Calculated properties

- GeSi2N4 (space group #74), +0.8% isotropic strain within the (001) plane: HSE06@PBE theoretical minimum direct band gap 3.001 eV
- fcc Ti, -3% isotropic strain within the (110) plane: PET-OMat-S (machine-learned potential) mean atomic volume 16.7 Å³ per atom [observed: unstrained Ti (P63/mmc): volume = 17.64 Å³/atom (diffraction)]
- Al2SeS (space group #187): PBE+D3(BJ) theoretical electronic band gap 1.28 eV
- TiO2 (space group P42/nmc): r²SCAN lattice parameter a 3.367 angstrom, unit-cell parameter c 5.205 angstrom, density 4.494 g cm⁻³, average distance from each atom to its closest neighbor 1.884 angstrom [observed: TiO2 (tetragonal): density = 4.26 g/cm³ (colourless tetragonal form)]
- PtCu3Sn4 (space group #10), -1% isotropic strain within the (010) plane: GGA-PBE mean atomic volume 19.6 Å³ per atom
- Sc4Fe2InAl (space group #47), biaxially strained by +2.4% in the (010) plane, cell otherwise fixed: GGA-PBE (remark: doubtful) electronic density of states near the Fermi level (within about 0.2 eV) 0.399 states/eV per atom
- Pb4SnSe5 (space group #139): PET-OMAD-S (machine-learned potential) formation enthalpy -0.51 eV per atom
- CdZn7S8 (space group P3m1), +1.8% shear strain between [0001] and [1-100]: GGA-PBE static dielectric constant 9.5
- InGaSe2 (space group R3m): optB88-vdW formation enthalpy -0.57 eV per atom
- NbSeTe (space group #187), under +1.5% shear between [11-20] and [0001]: PBE+D3(BJ) theoretical electronic band gap 0.00 eV
- GdCuAl3 (space group #107): MACE-MPA-0 (machine-learned potential) mean atomic volume 18.5 Å³ per atom
- ferroelectric NaNO2, uniaxially strained by +2% along [010], zero transverse strain: SCAN theoretical minimum direct band gap 3.021 eV [observed: unstrained NaNO2 (Imm2): optical gap = 3.14 eV (single crystal, 298 K, approximate, optical absorption edge)]
- KCrP2O7 (space group #5): HSE theoretical electronic band gap 4.91 eV
- W2MoS9 (space group #65), at 3 gigapascals: GGA-PBE electronic density of states near the Fermi level (within about 0.4 eV) 0.627 states/eV per atom
- HfZr2TiO8 (space group P2/m): RPBE (remark: doubtful) reciprocal of the direction-averaged inverse hole effective mass 0.702 m_e
- Pd5PbSn (space group #160): GGA-PBE electronic density of states near the Fermi level (within about 0.2 eV) 0.554 states/eV per atom